{"formula": "CaRhF6", "sg": "R-3", "case": "(01-12) surface", "xc": "r²SCAN", "valence band maximum below the vacuum level [eV]": 7.80}
{"formula": "Ti₇Si₃", "sg": "I4", "xc": "r²SCAN", "magnetization M [μ_B/atom]": 0.00}
{"formula": "Bi₂Ba₂OSe₄", "sg": "P2₁/m", "xc": "r²SCAN", "atomic volume [Å^3/atom]": 29.5}
{"formula": "NiCoScF7", "sg": "P21212", "xc": "r2SCAN+U", "largest local moment [Bohr magnetons]": 2.65, "magnetization [T]": 0.00, "energy gain of the FM state over the most stable alternative spin configuration [meV per magnetic atom]": -16}
{"formula": "rhombohedral Li₃Fe₂P₃O₁₂", "xc": "r2SCAN+U", "magnetization M [μ_B/atom]": 0.00}
{"formula": "LuScVFe3", "sg": "Cmc21", "xc": "PBEsol+DMFT at 600 K with a fixed double counting", "DMFT magnetic-ion character of the band-edge states (lesser of the two edge values, 0 if there is no gap or a broad band defines it) [%]": 0.00}
{"formula": "Sc₂ONCl", "sg": "P3m1", "xc": "a learned potential, on a structure that the potential relaxed and DFT didn't", "mean atomic volume of the structure optimised with a machine-learned potential and not with DFT [Å^3/atom]": 14.49, "formation energy from a machine-learning potential on its own relaxed structure without DFT relaxation [eV per atom]": -2.703, "ML-potential decomposition energy (negative if stable, structure relaxed by the potential and not by DFT) [meV/atom]": 154}
{"formula": "CO₂", "sg": "Pbcn", "xc": "r²SCAN", "atomic volume [Å^3/atom]": 15.1, "experimental value": "CO2 (Pa-3): volume 14.82 Å³/atom (150 K, diffraction)"}